Computed values

Within DFT (r2SCAN), tetragonal VNi (#123) (+1% axial strain along [001] at fixed cross-section) is found to have a near-Fermi-level density of states (DOS, window half-width ≈ 0.2 eV) of 0.871 states/eV per atom, a mean Fermi speed of 3.760 10⁵ m/s, an E_strain of 1.240 meV/atom and a σ_uniaxial (tensile > 0) of 3.658 GPa. Within MN15-L, trigonal Co6PtNi2 (#164) is found to have a near-Fermi-level density of states (DOS, window half-width ≈ 0.2 eV) of 0.854 states/eV per atom, a spin polarisation near the Fermi level of -72.70 % and a maximum spin magnetic moment on a single atom of 2.018 μB. Co2PtPd (Pmmm) (on the lattice of Co2PtCu) was studied in PBEsol+SOC, where its near-Fermi-level density of states (DOS, window half-width ≈ 0.2 eV) equals 1.026 states/eV per atom, its maximum spin magnetic moment on a single atom equals 1.730 μB and its maximum on-site orbital magnetic moment (absolute value) equals 0.083 μB. cubic Cr3Ni (#223) was studied in DFT (PBEsol), where its near-Fermi-level density of states (DOS, window half-width ≈ 0.2 eV) equals 1.443 states/eV per atom, its Voigt–Reuss–Hill shear modulus equals 118.7 GPa, its VRH-averaged elastic modulus E equals 310.7 GPa, its elastic stiffness constant C11 equals 507.5 GPa, its elastic stiffness constant C12 equals 152.6 GPa and its elastic stiffness constant C44 equals 90.20 GPa. bcc antimony (P = 1 GPa) was studied in MN15-L, where its near-Fermi-level density of states (DOS, window half-width ≈ 0.2 eV) equals 0.601 states/eV per atom and its mean Fermi speed equals 14.79 10⁵ m/s. Within DFT (PBEsol), orthorhombic Lu4CO3 (#65) (-4.5% biaxial (001) strain at constant perpendicular cell length) is found to have a near-Fermi-level density of states (DOS, window half-width ≈ 0.2 eV) of 0.224 states/eV per atom, an E_strain of 77.36 meV/atom and an average in-plane normal stress (+ tensile, − compressive) of -23.11 GPa. Within DFT (PBEsol), hexagonal ScTiPd (#189) (in the unit cell of ScTiNi) is found to have a near-Fermi-level density of states (DOS, window half-width ≈ 0.2 eV) of 0.803 states/eV per atom. NbTi2SSe5 (P3m1) (+1% biaxial strain in the (0001) plane) was studied in DFT (r2SCAN), where its near-Fermi-level density of states (DOS, window half-width ≈ 0.2 eV) equals 0.416 states/eV per atom. Within DFT (r2SCAN), tetragonal ordered InAs0.5Sb0.5 (#129) (starting from the Pmmn structure) (remark: doubtful) is found to have a near-Fermi-level density of states (DOS, window half-width ≈ 0.2 eV) of 0.312 states/eV per atom. Within PBEsol+SOC, Hf2FeMg (P4/mmm) is found to have a near-Fermi-level density of states (DOS, window half-width ≈ 0.2 eV) of 1.092 states/eV per atom. Within DFT (PBEsol), hexagonal VNbCo6 (#187) is found to have a near-Fermi-level density of states (DOS, window half-width ≈ 0.2 eV) of 0.874 states/eV per atom. Within vdW-DF2, tetragonal Ba2LuRuO6 (#123) is found to have a near-Fermi-level density of states (DOS, window half-width ≈ 0.2 eV) of 0.408 states/eV per atom and a maximum spin magnetic moment on a single atom of 1.634 μB. Experiment gives Ba2LuRuO6 (Fm-3m) an ordered moment of 2.43 μB (for Ru, with the magnetic form factor of Zr⁺, at 5 K, by neutron diffraction, on a powder). Within DFT (r2SCAN), Nb5Ag3 (C2/m) is found to have a near-Fermi-level density of states (DOS, window half-width ≈ 0.2 eV) of 0.802 states/eV per atom. AuNiP (P4/nmm) (on the lattice of RhNiP) was studied in DFT (r2SCAN), where its near-Fermi-level density of states (DOS, window half-width ≈ 0.2 eV) equals 0.539 states/eV per atom, its elastic stiffness constant C11 equals 394.9 GPa, its elastic stiffness constant C12 equals 346.2 GPa, its elastic stiffness constant C13 equals 286.1 GPa, its elastic stiffness constant C33 equals 474.4 GPa and its elastic stiffness constant C44 equals -24.42 GPa. Within DFT (r2SCAN), CaLaNi4Ge4 (P4/mmm) is found to have a near-Fermi-level density of states (DOS, window half-width ≈ 0.2 eV) of 0.705 states/eV per atom. Within DFT-LDA, tetragonal VCuIn2 (#123) is found to have a near-Fermi-level density of states (DOS, window half-width ≈ 0.2 eV) of 0.612 states/eV per atom and a mean Fermi speed of 2.780 10⁵ m/s.